Simulation summary

PBEsol run on STe₂Zn₃ in P6₃mc finished: formation enthalpy = -0.5 eV per atom
HSE06 run on ordered Zr₂Sn₀.₇₅Ge₀.₂₅ in I4mm finished: formation enthalpy = -0.6 eV per atom
LDA run on Cs₂H₉RbZn₃ in R3̄m (remark: doubtful: it includes the strain energy of another functional's geometry) finished: formation enthalpy = -0.3 eV per atom
LDA run on CdGa2Te2Se2 in C2 (remark: doubtful: it includes the strain energy of another functional's geometry) finished: formation enthalpy = -0.4 eV per atom
r2SCAN+rVV10 run on SnO in Pca21 finished: formation enthalpy = -1.4 eV per atom [observed: SnO (P4/nmm): formation enthalpy = -285.8 kJ/mol, or -1.481 eV/atom (298 K)]
r2SCAN+D3(BJ) run on LiAlSe2 in P-4m2 finished: formation enthalpy = -1.2 eV per atom
HSE06 run on CaGa₂Ru in P4/mmm finished: formation enthalpy = -0.4 eV per atom
r2SCAN run on Nb₃Ta₄ in I4/mmm finished: formation enthalpy = 0.0 eV per atom
RPA@r2SCAN run on TiPd in P4/nmm finished: formation enthalpy = -0.5 eV per atom
MACE-MPA-0 (machine-learned potential) run on Al₄C₂MnTi₃Y₂ in Fmmm (remark: not the ground state) finished: formation enthalpy = -0.4 eV per atom
HSE06 run on CuLaYZn in F4̄3m finished: formation enthalpy = -0.3 eV per atom
r2SCAN+SOC run on AgCuTi₄ in P4/mmm finished: formation enthalpy = -0.1 eV per atom
SevenNet-l3i5 (machine-learned potential) run on BBr₂KMgO₃Zn in R3 finished: formation enthalpy = -2.1 eV per atom
PET-MAD-S 1.6 (machine-learned potential) run on CN₂Nb₂Ru₂ in Imm2 finished: formation enthalpy = -0.3 eV per atom
PBEsol run on AgGeNO in Pmc21 (remark: doubtful: two programs disagree under PBEsol) finished: formation enthalpy = -0.5 eV per atom
rev-vdW-DF2 run on Al₂BaGaSi in I4mm finished: formation enthalpy = -0.4 eV per atom
r2SCAN+D3(BJ)-ATM run on Mg₂O₅SScW in P1 finished: formation enthalpy = -2.6 eV per atom
optB88-vdW run on Cu₃S₄Ta in P4̄3m finished: formation enthalpy = -0.7 eV per atom
r2SCAN run on In₂TiZn in P4/mmm finished: formation enthalpy = -0.2 eV per atom
r2SCAN run on Br₂CuLi₄N in Immm finished: formation enthalpy = -1.1 eV per atom
MS-B86bl run on SnCSi6 in Pmm2 finished: formation enthalpy = 0.3 eV per atom
AM05 run on Ir₃V₂ in I4/mmm finished: formation enthalpy = -0.2 eV per atom
r2SCAN run on AlAsB₃P₃ in Pm finished: formation enthalpy = -0.2 eV per atom
LDA run on CuHf₂Ru in Fm3̄m finished: formation enthalpy = -0.4 eV per atom
r2SCAN run on CsRbK2OI2 in I4mm finished: formation enthalpy = -1.6 eV per atom
SevenNet-0 (machine-learned potential) run on F₂I₂PdRb₂ in Pmm2 finished: formation enthalpy = -1.5 eV per atom
AM05 run on CSeTiZr in R3m finished: formation enthalpy = -1.2 eV per atom
PET-MAD-S 1.6 (machine-learned potential) run on AsBaClMg in P4/nmm finished: formation enthalpy = -1.8 eV per atom
mBEEF run on GaGeV₄ in P4/mmm finished: formation enthalpy = -0.3 eV per atom
r2SCAN run on CsF₆HHf in P1 (remark: doubtful: it includes the strain energy of another functional's geometry) finished: formation enthalpy = -3.3 eV per atom
rVV10 run on C₂N₂SnTe₂ in P1̄ finished: formation enthalpy = 0.3 eV per atom
LDA run on M-type O₄TaY finished: formation enthalpy = -3.7 eV per atom [observed: formation enthalpy = -2067 kJ/mol (powder, 298 K, oxide melt solution calorimetry)]